Within DFT (r2SCAN), CsFeF4 [P4/nmm] (remark: not the ground state) is found to have a unit-cell parameter a of 7.808 angstrom and a cell length c of 6.489 angstrom. In experiments on CsFeF4 (P4/nmm), a = 7.79, c = 6.55 Å (single crystal, single-crystal X-ray diffraction).

Au_Pd in LaPdGa2Al4 [P4/mmm] (1/4 substitution) was studied in DFT (r2SCAN), where its energy of substitution equals 0.91 eV.

Li2TiTeO6 [R3] was studied in DFT (r2SCAN), where its hole effective mass (harmonic mean over directions) equals 3.315 m0.

V_O^× (site 4 of 6) in CuGaSn3O8 [Cm] (26-atom host supercell, chemical potentials taken from the elemental phases) was studied in DFT (r2SCAN), where its formation energy E_f equals 4.18 eV.

Within r²SCAN+SOC, a (10-10)-oriented surface of Sc3PtZn3Si2 [P-62m] (5.6-Å-thick slab) is found to have a work function Φ of 3.51 eV.

Within hybrid DFT (HSE06), WMoSe3Te [P-6m2] is found to have a theoretical largest energy gap near the Fermi level of 0.845 eV and a theoretical gap between the highest occupied and lowest unoccupied levels of 0.845 eV.

A 2D sheet of Sn2O3 [R-3] (1L) was studied in sX-LDA, where its ionization potential equals 6.13 eV.

Within DFT-PBEsol, v_As^× (site 3 of 6) in In6GaNAs6 [Cm] (42-atom host supercell, chemical potentials taken from the elemental phases) (remark: doubtful) is found to have a formation energy E_f of 1.94 eV.

P substituting for Mg in MgAl2O4 [Cmcm] (25% P) was studied in DFT (r2SCAN), where its net spin magnetic moment per cell equals 1 Bohr magnetons and its largest local magnetic moment (spin contribution) equals 0.259 Bohr magnetons.

Within SG4, Ni_In in A15 Nb3In (1/8 substitution) is found to have an electronic DOS in a window of about ±0.4 eV centered on the Fermi energy of 1.298 states/eV per atom.

Within hybrid DFT (HSE06), Pd_Sb in famatinite (Cu3SbS4) (1/4 substitution) is found to have an electronic DOS in a window of about ±0.4 eV centered on the Fermi energy of 0.154 states/eV per atom.

Within hybrid DFT (HSE06), a (11-20)-oriented surface of CdHg2ZnS4 [P3m1] (4.0-Å-thick slab) is found to have a theoretical E_gap of 2.74 eV.

Li4IrO5 [I4/m] was studied in DFT-PBEsol, where its E_f equals -1.54 eV/atom.

MnCo2Ga4 [P4/mmm] was studied in DFT (r2SCAN), where its unit-cell parameter a equals 4.015 angstrom and its cell length c equals 11.68 angstrom.

Within WC, Zn2CdHgAs8 [C222] is found to have a theoretical E_gap of 0.00 eV.

Within DFT-PBEsol, Pb_Al (site 2 of 2) in SrAl2Te4 [P4/nbm] (1/8 substitution) is found to have a theoretical largest energy gap near the Fermi level of 1.077 eV and a theoretical gap between the highest occupied and lowest unoccupied levels of 0.000 eV.

Within hybrid DFT (HSE06), a (101)-oriented surface of LiLuS2 [I41/amd] (9.5-Å-thick slab) is found to have a ⟨d_NN⟩ of 2.534 angstrom, a height difference between the highest and lowest nuclei in the film of 8.337 angstrom and a shortest interatomic distance d_min of 2.437 angstrom.

A (010)-oriented surface of Tl5BiSe4 [C2/m] (8.6-Å-thick slab) was studied in hybrid DFT (HSE06), where its ionization potential equals 4.94 eV.

A neutral Pd-on-Y antisite (4-fold site) in Y3Pd2 [P4/mbm] (30-atom cell) was studied in DFT-PBEsol, where its electronic DOS in a window of about ±0.4 eV centered on the Fermi energy equals 0.930 states/eV per atom.

Within DFT-PBEsol, Hf_Ti (3-fold site) in Ti2W2C3 [R3m] (1/8 substitution) is found to have an electronic DOS in a window of about ±0.4 eV centered on the Fermi energy of 0.437 states/eV per atom.

Cd_Mg (next to 3 Ir and 5 Rh) in Mg4IrRh3 [R-3m] (1/16 substitution) was studied in mBEEF (remark: doubtful: it includes the strain energy of another functional's geometry), where its energy of substitution equals 1.25 eV.

Within evGW0@r²SCAN, Ca substituting for Sr in rock-salt SrO [Fm-3m] (1 in 16) is found to have a theoretical largest energy gap near the Fermi level of 5.045 eV and a theoretical gap between the highest occupied and lowest unoccupied levels of 5.045 eV. Experiment gives undoped SrO (Fm-3m) a band gap of 5.7 eV.

A (100)-oriented surface of Y5PtSe4 [I4/mmm] (4.0-Å-thick slab) was studied in r²SCAN+D3(BJ), where its electronic DOS in a window of about ±0.2 eV centered on the Fermi energy equals 1.094 states/eV per atom.

Within DFT (r2SCAN), a (100)-oriented surface of Hf3CoGe2 [Pnma] (5.3-Å-thick slab) is found to have an electronic DOS in a window of about ±0.2 eV centered on the Fermi energy of 0.760 states/eV per atom.